DFT results

r²SCAN predicts that EuSe2 (europium diselenide) (I4/mcm, #140) has a lattice constant a of 6.369 Å and a lattice constant c of 7.670 Å. In experiments on it, a = 6.396, c = 7.859 Å (tetragonal, single crystal, 273 K, single-crystal X-ray diffraction).
BLYP predicts that CrB-type PrNi has a lattice constant a of 3.946 Å, a lattice constant b of 10.899 Å and a lattice constant c of 4.425 Å. Measurements on it find a = 3.831, b = 10.543, c = 4.369 Å (diffraction, on the paper's own axes).